[r²SCAN] hcp lutetium, +2% biaxial strain in the (11-20) plane: cell parameter a = 3.548 angstrom, length of lattice vector c = 5.560 angstrom, calculated density = 9.735 g/cm^3, average nearest-neighbor distance = 3.443 angstrom, minimum distance from Lu to its nearest neighbors = 3.443 angstrom, longest Lu bond length in the first coordination shell = 3.548 angstrom [measured: unstrained Lu (hcp, P63/mmc): a = 3.505, c = 5.549 Å (297 K), density = 9.84 g/cm³]
[r²SCAN] Ge1 O4 Ti1 [Pmn21, No. 31]: cell parameter a = 2.908 angstrom, lattice parameter b = 9.036 angstrom, length of lattice vector c = 4.506 angstrom, calculated density = 5.175 g/cm^3, average nearest-neighbor distance = 1.899 angstrom
[r²SCAN] Al3 In2 P2 Sb3 [R3m, No. 160]: cell parameter a = 4.280 angstrom, length of lattice vector c = 52.63 angstrom, calculated density = 4.402 g/cm^3, average nearest-neighbor distance = 2.571 angstrom, minimum distance from Sb to its nearest neighbors = 2.639 angstrom, longest Sb bond length in the first coordination shell = 2.808 angstrom
[r²SCAN] As4 Ba3 Mg2 [C2/m, No. 12], at 1.5 GPa: cell parameter a = 17.02 angstrom, lattice parameter b = 4.537 angstrom, length of lattice vector c = 7.248 angstrom, calculated density = 4.873 g/cm^3, average nearest-neighbor distance = 2.835 angstrom, minimum distance from Ba to its nearest neighbors = 3.262 angstrom
[r²SCAN] silicon ditelluride [I-42d, No. 122], -0.8% uniaxial strain along [001]: cell parameter a = 6.500 angstrom, length of lattice vector c = 9.823 angstrom, calculated density = 4.535 g/cm^3, average nearest-neighbor distance = 2.528 angstrom, minimum distance from Si to its nearest neighbors = 2.528 angstrom, longest Si bond length in the first coordination shell = 2.528 angstrom [measured: unstrained SiTe2 (CdI2 type, P-3m1): density = 4.39 g/cm³ (pycnometry)]
[rVV10] AsSeCl [C2/m]: cell parameter a = 12.50 angstrom, lattice parameter b = 3.787 angstrom, length of lattice vector c = 6.574 angstrom, calculated density = 4.137 g/cm^3, average nearest-neighbor distance = 2.661 angstrom, β (conventional cell) = 102.4 deg
[r2SCAN+D3(BJ)] C5 P4 [R3c, No. 161], at 0.5 GPa: cell parameter a = 9.738 angstrom, length of lattice vector c = 13.34 angstrom, calculated density = 1.673 g/cm^3, average nearest-neighbor distance = 1.509 angstrom, minimum distance from P to its nearest neighbors = 1.544 angstrom, longest P bond length in the first coordination shell = 1.545 angstrom
[r²SCAN] YSc2 [R-3m]: cell parameter a = 3.420 angstrom, length of lattice vector c = 24.40 angstrom, calculated density = 3.604 g/cm^3, average nearest-neighbor distance = 3.276 angstrom
[r²SCAN] CdZn4Te5 [P3m1], +2% biaxial strain in the (0001) plane: cell parameter a = 4.456 angstrom, length of lattice vector c = 35.76 angstrom, calculated density = 5.465 g/cm^3, average nearest-neighbor distance = 2.676 angstrom, minimum distance from Cd to its nearest neighbors = 2.797 angstrom, longest Cd bond length in the first coordination shell = 2.827 angstrom
[r²SCAN] Ag1 C1 La2 Ru1 [P4/mmm, No. 123]: cell parameter a = 5.355 angstrom, length of lattice vector c = 3.902 angstrom, calculated density = 7.401 g/cm^3, average nearest-neighbor distance = 2.514 angstrom
[r²SCAN] As5 Ga2 In3 [R3m, No. 160], +1.5% biaxial strain in the (0001) plane: cell parameter a = 4.259 angstrom, length of lattice vector c = 51.14 angstrom, calculated density = 5.323 g/cm^3, average nearest-neighbor distance = 2.544 angstrom, minimum distance from As to its nearest neighbors = 2.453 angstrom, longest As bond length in the first coordination shell = 2.648 angstrom
[r²SCAN] MgCdPd3Si [R3m]: cell parameter a = 5.467 angstrom, length of lattice vector c = 11.24 angstrom, calculated density = 8.287 g/cm^3, average nearest-neighbor distance = 2.567 angstrom, avg. distance from Mg to its 16 NNs = 3.073 angstrom
[r²SCAN] Mo1 N1 Zr1 [P4/nmm, No. 129], at 16 GPa: cell parameter a = 3.157 angstrom, length of lattice vector c = 7.661 angstrom, calculated density = 8.749 g/cm^3, average nearest-neighbor distance = 2.181 angstrom, minimum distance from N to its nearest neighbors = 2.157 angstrom, longest N bond length in the first coordination shell = 2.240 angstrom
[r²SCAN] Al2 Fe1 Pd1 [P4/mmm, No. 123]: cell parameter a = 2.937 angstrom, length of lattice vector c = 5.893 angstrom, calculated density = 7.065 g/cm^3, average nearest-neighbor distance = 2.503 angstrom
[r²SCAN] Ag2 La1 Mg1 Zn2 [P-3m1, No. 164]: cell parameter a = 4.533 angstrom, length of lattice vector c = 7.054 angstrom, calculated density = 6.744 g/cm^3, average nearest-neighbor distance = 2.791 angstrom
[r²SCAN] Rb2SrCaAs2 [P-4m2]: cell parameter a = 5.299 angstrom, length of lattice vector c = 7.980 angstrom, calculated density = 3.323 g/cm^3, average nearest-neighbor distance = 3.187 angstrom, nearest-neighbor distance averaged over Rb atoms = 3.467 angstrom
[GGA-PBEsol] ScBiO3 [Cc]: cell parameter a = 9.827 angstrom, lattice parameter b = 5.782 angstrom, length of lattice vector c = 10.01 angstrom, calculated density = 7.439 g/cm^3, average nearest-neighbor distance = 2.103 angstrom, β (conventional cell) = 108.5 deg
[r²SCAN] Mg1 Se5 Zn4 [I-4m2, No. 119], -4.5% biaxial strain in the (001) plane: cell parameter a = 3.859 angstrom, length of lattice vector c = 30.15 angstrom, calculated density = 5.035 g/cm^3, average nearest-neighbor distance = 2.439 angstrom, minimum distance from Mg to its nearest neighbors = 2.529 angstrom, longest Mg bond length in the first coordination shell = 2.529 angstrom
[r²SCAN] Mn2 O6 Ti1 [P-31m, No. 162] (remark: not the ground state): cell parameter a = 4.782 angstrom, length of lattice vector c = 4.300 angstrom, calculated density = 4.948 g/cm^3, average nearest-neighbor distance = 1.892 angstrom
[r2SCAN+D3(BJ)] indium monoselenide [C2/m, No. 12]: cell parameter a = 6.979 angstrom, lattice parameter b = 4.030 angstrom, length of lattice vector c = 8.763 angstrom, calculated density = 5.417 g/cm^3, average nearest-neighbor distance = 2.645 angstrom, avg. distance from Se to its 3 NNs = 2.645 angstrom [measured: InSe (phase not stated): density = 5.55 g/cm³]
[r²SCAN] As3 Ga1 In4 Sb2 [Cm, No. 8]: cell parameter a = 14.55 angstrom, lattice parameter b = 4.380 angstrom, length of lattice vector c = 10.72 angstrom, calculated density = 5.565 g/cm^3, average nearest-neighbor distance = 2.621 angstrom, β (conventional cell) = 119.4 deg
[r²SCAN] Ta2V3 [Fmmm], at 12 GPa: cell parameter a = 3.118 angstrom, lattice parameter b = 4.463 angstrom, length of lattice vector c = 20.74 angstrom, calculated density = 11.84 g/cm^3, average nearest-neighbor distance = 2.505 angstrom, minimum distance from Ta to its nearest neighbors = 2.648 angstrom
[GGA-PBEsol] Ca1 Sn2 Sr1 Zn2 [P3m1, No. 156]: cell parameter a = 4.652 angstrom, length of lattice vector c = 7.792 angstrom, calculated density = 5.637 g/cm^3, average nearest-neighbor distance = 2.870 angstrom
[r²SCAN] Nb2 Pt1 [I4/mcm, No. 140], at 3 GPa: cell parameter a = 6.361 angstrom, length of lattice vector c = 5.185 angstrom, calculated density = 12.06 g/cm^3, average nearest-neighbor distance = 2.691 angstrom, minimum distance from Nb to its nearest neighbors = 2.740 angstrom, longest Nb bond length in the first coordination shell = 2.744 angstrom
[r2SCAN+D3(BJ)] SeO2 [P42/mbc]: cell parameter a = 8.329 angstrom, length of lattice vector c = 5.073 angstrom, calculated density = 4.188 g/cm^3, average nearest-neighbor distance = 1.687 angstrom, minimum distance from Se to its nearest neighbors = 1.629 angstrom, longest Se bond length in the first coordination shell = 1.804 angstrom [measured: a = 8.37, c = 5.061 Å (C47 type), density = 4.161 g/cm³ (downeyite, X-ray)]
[r²SCAN] Cl3 Cs2 F1 H2 [Fmm2, No. 42], -1.2% uniaxial strain along [100]: cell parameter a = 8.646 angstrom, lattice parameter b = 10.02 angstrom, length of lattice vector c = 10.34 angstrom, calculated density = 2.915 g/cm^3, average nearest-neighbor distance = 1.930 angstrom, minimum distance from Cs to its nearest neighbors = 3.480 angstrom
[HSE] wurtzite gallium arsenide [P63mc, No. 186], -3% biaxial strain in the (11-20) plane: cell parameter a = 3.936 angstrom, length of lattice vector c = 6.401 angstrom, calculated density = 5.461 g/cm^3, average nearest-neighbor distance = 2.413 angstrom, minimum distance from As to its nearest neighbors = 2.413 angstrom, longest As bond length in the first coordination shell = 2.440 angstrom [measured: unstrained GaAs (P63mc): a = 3.989, c = 6.564 Å (powder); unstrained GaAs (cubic, F-43m): density = 5.318 g/cm³ (300 K)]
[r²SCAN] LuScZnIn [I4/mmm], -3% biaxial strain in the (110) plane: cell parameter a = 4.952 angstrom, length of lattice vector c = 13.76 angstrom, calculated density = 7.897 g/cm^3, average nearest-neighbor distance = 2.970 angstrom, minimum distance from In to its nearest neighbors = 3.070 angstrom, longest In bond length in the first coordination shell = 3.624 angstrom
[r²SCAN] Be1 C1 N2 [I-4m2, No. 119], -2% uniaxial strain along [001]: cell parameter a = 2.995 angstrom, length of lattice vector c = 8.416 angstrom, calculated density = 2.158 g/cm^3, average nearest-neighbor distance = 1.350 angstrom, minimum distance from C to its nearest neighbors = 1.220 angstrom, longest C bond length in the first coordination shell = 1.220 angstrom
[r²SCAN] Mo2 Ta1 [Cmcm, No. 63]: cell parameter a = 3.195 angstrom, lattice parameter b = 13.62 angstrom, length of lattice vector c = 4.501 angstrom, calculated density = 12.65 g/cm^3, average nearest-neighbor distance = 2.719 angstrom
[r²SCAN] As1 Ga4 N1 P2 [R3m, No. 160]: cell parameter a = 3.745 angstrom, length of lattice vector c = 36.69 angstrom, calculated density = 4.806 g/cm^3, average nearest-neighbor distance = 2.219 angstrom
[r²SCAN] Au5 W1 [P2/m, No. 10] (remark: doubtful: the cells may be in different spin or electronic states, so their differences needn't come from the stated change): cell parameter a = 4.323 angstrom, lattice parameter b = 3.989 angstrom, length of lattice vector c = 6.366 angstrom, calculated density = 18.79 g/cm^3, average nearest-neighbor distance = 2.787 angstrom